| Formula | Space group | System | Functional | Volume [Å³ per atom] | lab value |
|---|---|---|---|---|---|
| Ti-Ta-Mo compound Ti2Ta5Mo | I4/mmm | - | PET-OMAD-S (machine-learned potential) | 16.9 | - |
| Bi2OSe2 | C2/m | - | rVV10 | 26.2 | - |
| SrO2 (strontium oxide) | Immm | under 2.5 GPa pressure | DFT (r2SCAN) | 14.9 | SrO2 (I4/mmm) at ambient pressure: volume = 13.76 Å³/atom (diffraction) |
| zincblende CdTe | - | +2% (111) biaxial strain | DFT (PBEsol) | 35.0 | unstrained CdTe (F-43m): volume = 34.01 Å³/atom (diffraction) |
| chalcopyrite ZnSnP2 | - | - | DFT (r2SCAN) | 22.6 | - |
| Cu2TlAlS3Se | P1 | - | DFT (r2SCAN) | 21.0 | - |
| AgCuMgSnTe4 | I-4 | uniaxial strain ∥ [001]: -1% | hybrid DFT (HSE06) | 31.8 | - |
| CdZn2Te3 (cadmium zinc telluride) | Cc | +1.5% (001) biaxial strain | bond-order (force field) | 30.0 | - |
| kawazulite (Bi2Te2Se) | - | uniaxial strain ∥ [1-100]: +1.5% | optB86b-vdW | 32.8 | - |
| Ca3La3AlGa2Si3 | C2 | - | DFT (PBEsol) | 25.3 | - |
| Sc-Zr-Co compound ScZrCo4 | F-43m | - | DFT (PBEsol) | 12.9 | - |
| TiSnTaSe6 | P3m1 | - | r²SCAN+rVV10 | 23.5 | - |
| BaAlGaO4 | Cc | - | DFT (PBEsol) | 15.1 | - |
| Al2PAs | P-4m2 | - | DFT (PBEsol) | 21.6 | - |
| half-Heusler NbRhSn | - | uniaxial strain ∥ [111]: -0.75% | DFT (r2SCAN) | 19.5 | unstrained NbRhSn (F-43m): volume = 19.21 Å³/atom (diffraction) |
| ZrHgS2 | R-3m | - | DFT (r2SCAN) | 26.0 | - |